Simulation summary

tetragonal AlPd6Y (P4/mmm); PBEsol; minimum optical phonon frequency ω_min at the Γ point (imaginary modes negative) 98.86 cm-1; phonon-limited basal-plane resistivity at 300 K 24.43 μΩ cm; c-axis ρ_e-ph at 300 K 20.35 μΩ cm; electron-phonon mass enhancement parameter λ 0.319; conduction-electron mean free path at 300 K 9.856 nm
rhombohedral Hf2LaNaO6 (R3); PBEsol; theoretical density 7.733 g cm⁻³; mean distance to the closest neighbouring atom 2.120 Å; lattice constant a 5.700 Å; c-axis lattice parameter 14.07 Å; average of the 6 shortest interatomic distances from the Hf site 2.077 Å
cinnabar (HgS) (P3_221), uniaxially strained by -0.75% along [0001]; r2SCAN+D3(BJ); cell volume per atom 24.1 Å3/atom [experiment: unstrained HgS (P3221): volume = 23.55 Å³/atom (diffraction)]
rhombohedral Hf2AlCuO6 (R3), under 8 GPa pressure; PET-OMat-S (machine-learned potential); cell volume per atom 10.7 Å3/atom
monoclinic Al2Li2Se3Te (C2); PET-MAD-S 1.6 (machine-learned potential); VRH shear modulus G 16.54 GPa; modulus of elasticity (Hill average) 42.81 GPa; Poisson's ratio from the Hill-averaged bulk and shear moduli 0.294; longitudinal sound velocity v_l (polycrystalline) 3.962 km s⁻¹; polycrystalline shear wave velocity 2.139 km s⁻¹; elastic-constant Debye temperature T_D 243.7 K
IrB4 (R-3m), on the lattice of NiB4; HSE06; average DOS within approximately ±0.2 eV of the Fermi level 0.273 states/eV per atom
rhombohedral V5Si (R-3m); r²SCAN (remark: doubtful: the cells may differ in a second way, such as a distortion that only some of them made, so their differences needn't come from the stated change; without LO-TO splitting); top zone-centre optical mode 531 cm-1
trigonal WTa3Ti2C3 (P3m1); PET-OMAD-S (machine-learned potential); cell volume per atom 13.0 Å3/atom
tetragonal InCu2Ta2 (I4/mmm); HSE06; cell volume per atom 16.9 Å3/atom
BeZn2PbTe4 (P-42m); LDA; average DOS within approximately ±0.2 eV of the Fermi level 0.074 states/eV per atom
zincblende GaAs, uniaxially strained by +2.4% along [111]; HSE06; theoretical bandgap energy 1.16 eV [experiment: unstrained GaAs (sphalerite, F-43m): band gap = 1.43 eV (at Γ)]
cubic W5Nb3 (Im-3m); HSE06; enthalpy of formation -0.05 eV per atom
orthorhombic GeS2 (Ibam); PBEsol; cell volume per atom 27.5 Å3/atom [experiment: GeS2 (I-42d): volume = 22.88 Å³/atom (diffraction)]
tetragonal TiCdLi2O4 (I-4); RPA@r2SCAN; enthalpy of formation -2.35 eV per atom
rhombohedral GaHgSSe (R3m); r2SCAN+D3(BJ); cell volume per atom 23.8 Å3/atom
rhombohedral NbLaBa2O6 (R-3); LDA; cell volume per atom 15.6 Å3/atom [experiment: NbLaBa2O6 (C2/m): volume = 15.61 Å³/atom (300 K, diffraction)]
TiRhPtIn (I-4m2); PBEsol; minimum optical phonon frequency ω_min at the Γ point (imaginary modes negative) 119.2 cm-1; phonon-limited basal-plane resistivity at 300 K 57.28 μΩ cm; c-axis ρ_e-ph at 300 K 14.49 μΩ cm; electron-phonon mass enhancement parameter λ 0.175; conduction-electron mean free path at 300 K 14.37 nm
VWCN (R-3m); PBEsol; theoretical bandgap energy 0.00 eV
rhombohedral GaInTe2 (R3m); RS-DDH+SOC; theoretical smallest valence-to-conduction band gap at the same k-point 0.926 eV
In5AlP4Sb2 (P3m1), +1.5% uniaxial strain along [1-100], other dimensions held; PBE0 (remark: doubtful); theoretical bandgap energy 0.36 eV
tetragonal In3Ru (P4_2/mnm), under biaxial strain of +1% in the (110) plane; HSE06; cell volume per atom 22.6 Å3/atom
SrH2CdO2Cl2 (P3m1); r²SCAN; minimum optical phonon frequency ω_min at the Γ point (imaginary modes negative) 46.69 cm-1
IrPdCuAl (F-43m), +0.5% uniaxial strain along [110]; HSE06; average DOS within approximately ±0.2 eV of the Fermi level 0.271 states/eV per atom; mean Fermi speed 7.383 10⁵ m/s; strain energy 0.251 meV/atom; uniaxial tensile stress (negative in compression) 1.156 GPa
tetragonal Rb2KTeF (P4/mmm); r²SCAN; stiffness matrix element C13 11.63 GPa; stiffness matrix element C33 40.09 GPa; stiffness matrix element C44 13.77 GPa; Poisson's ratio from the Hill-averaged bulk and shear moduli 0.239; longitudinal sound velocity v_l (polycrystalline) 3.277 km s⁻¹; polycrystalline shear wave velocity 1.919 km s⁻¹
monoclinic SnK2Br4 (C2/m); r²SCAN; theoretical bandgap energy 2.69 eV
rhombohedral Bi2Te3, uniaxially strained by -3% along [11-20]; SevenNet-l3i5+D3(BJ) (machine-learned potential); strain energy 3.212 meV/atom; uniaxial tensile stress (negative in compression) -1.017 GPa
NbMo2 (Fd-3m); PBEsol; average DOS within approximately ±0.4 eV of the Fermi level 1.071 states/eV per atom; VRH shear modulus G 40.12 GPa; modulus of elasticity (Hill average) 113.9 GPa; stiffness matrix element C11 274.1 GPa; stiffness matrix element C12 218.9 GPa; stiffness matrix element C44 51.50 GPa
Ta7NbPt2 (Amm2); r²SCAN; average DOS within approximately ±0.4 eV of the Fermi level 0.957 states/eV per atom; highest Γ-point phonon frequency of the simulation cell 206.8 cm-1; ΔE_mix vs. Fmmm Nb4Pt and Fmmm Ta4Pt 2.204 meV/atom
orthorhombic BiOsSb (Pmn2_1); PBEsol (remark: without LO-TO splitting); top zone-centre optical mode 224 cm-1
cubic Li2S; r²SCAN; cell volume per atom 15.3 Å3/atom [experiment: volume = 15.62 Å³/atom (diffraction)]
monoclinic W2ZrS5Se (Cm), under biaxial strain of +1.5% in the (001) plane; r2SCAN+rVV10; first-shell W bond distance (max.) 2.825 Å; out-of-plane strain ε_⊥ for the (001) orientation -0.773 %
cubic CoFeNbSi (F-43m); PBEsol (remark: without LO-TO splitting); top zone-centre optical mode 298 cm-1